Calculated properties

Compound, Space group, Case, experiment, Functional, Remark, Result
Sc3GaAlN5, R3m, under uniaxial strain of -1.5% in the [0001] direction, -, HSE06, -, calculated band gap 3.6 eV
ZrTiSb2, R-3m, -, -, r2SCAN+SOC, -, formation energy -0.5 eV/atom
Ag2CdSnS4, Pm, -, -, r²SCAN, -, shortest distance from S to its first shell of neighbours 2.385 Å; longest distance from S to its first shell of neighbours 2.752 Å
NbTe2H, R3m, -, -, rev-vdW-DF2, -, volume 20 Å³/atom
LaYOs2Ge2Si4, Amm2, -, -, HSE06, -, volume 18 Å³/atom
Cs2Mg2Au2SeS3, Cm, -, -, r²SCAN, -, highest zone-centre vibration of the computed cell 369.9 cm⁻¹; energy of mixing from CsMgAuS2 and CsMgAuSe2 in the Cmme structure 1.610 meV/atom
PoCl, C2/m, -, -, HLE17, -, calculated band gap 0.8 eV
tantalum pentoxide (Ta2O5), Pmmn, "(001) biaxial strain, ε = -1%", "unstrained Ta2O5 (Amm2): band gap = 4.0 eV (powder, diffuse reflectance)", AM05, -, calculated smallest direct gap 3.092 eV
niobium monoxide (NbO), Pm-3m, -, volume = 12.44 Å³/atom (diffraction), PBEsol, -, volume 12 Å³/atom
CsRbSrCaAs2, Pmm2, -, -, HISS, doubtful: it includes the strain energy of another functional's geometry, energy of mixing from Rb2SrCaAs2 and Cs2SrCaAs2 in the P-4m2 structure 2.738 meV/atom
CdZnSe2, P-4m2, -, -, PBEsol, -, lowest optical phonon at the zone centre (negative if imaginary) 50.96 cm⁻¹
Cd2Y, Fd-3m, in the unit cell of Mg2Y, -, PBEsol, -, electron-phonon coupling constant λ 0.731; electrons' mean free path at 300 K 2.318 nm
LaAuSi, P63mc, -, -, AM05, -, formation energy -0.9 eV/atom
Cs3RbLi2P2, Pm, under uniaxial strain of +1.5% in the [100] direction, -, PBEsol, -, calculated smallest direct gap 1.007 eV
CdMg3ZnS2Te3, Cm, -, -, WC, doubtful: it includes the strain energy of another functional's geometry, energy of mixing from CdZn4S2Te3 and CdMg4S2Te3 in the Cm structure 36.98 meV/atom
LaCu2InO4, P-3m1, -, -, r²SCAN, -, volume 16 Å³/atom
RbKAu2SeS, Amm2, -0.5% biaxial strain in the (001) plane, -, r²SCAN, -, calculated smallest direct gap 2.490 eV
Ti2ZnGe3, Amm2, -, -, PBEsol, without LO-TO splitting, highest zone-center phonon 311 cm-1
CoPt8, I4/mmm, "+1.5% biaxial strain in the (001) plane, other dimensions held", -, LDA, -, magnetic moment 0.4 μB/atom
K2NaCaF6, Fm-3m, under 6 GPa pressure, -, r²SCAN, -, density of states within about 0.2 eV of the Fermi level 1.805 states/eV per atom
ScInBiO2, I4mm, -, -, r²SCAN, -, lowest optical phonon at the zone centre (negative if imaginary) -31.82 cm⁻¹
CaMnSn, P4/nmm, in the unit cell of CaRhSn, -, v2-sregTM, -, density of states within about 0.2 eV of the Fermi level 0.733 states/eV per atom; spin polarisation near the Fermi level -19.43 %; largest spin moment on one atom 3.658 μB
ZrNi2Cu3, P6/mmm, -, -, PBEsol, -, bulk modulus 176 GPa
Ta2V3Ni, R-3m, -, -, HSE06, -, density of states within about 0.2 eV of the Fermi level 0.879 states/eV per atom
Zr2NiIn, P4/mmm, -, -, HSE06, -, bulk modulus 117 GPa
potassium nitrite (KNO2), Amm2, -, -, MACE-MPA-0 (machine-learned potential), doubtful: it relaxed to a cell whose proportions differ from the given one's by over 8%; without LO-TO splitting, highest zone-center phonon 1309 cm-1
scheelite LuNbO4, I41/a, +1% biaxial strain in the (001) plane, -, PBEsol, without LO-TO splitting, highest zone-center phonon 774 cm-1
In3Al2P3As2, Imm2, -, -, GFN1-xTB (tight binding), -, volume 25 Å³/atom
zircon lutetium orthovanadate, -, under uniaxial strain of -1% in the [110] direction, -, r²SCAN, -, lowest optical phonon at the zone centre (negative if imaginary) 94.11 cm⁻¹; mean electronic relative permittivity 4.149; long-wavelength refractive index (mean over directions) 2.037
Cs2ZnCl4, I4/mmm, -, -, HSE06, -, electron effective mass 0.51 m_e
CaScS2, P4/mmm, -, -, PBEsol, -, calculated band gap 0.0 eV
cassiterite (tin dioxide), -, -, "band gap = 3.6 eV (300 K, optical)", GW (G0W0 from r2SCAN), -, calculated band gap 3.0 eV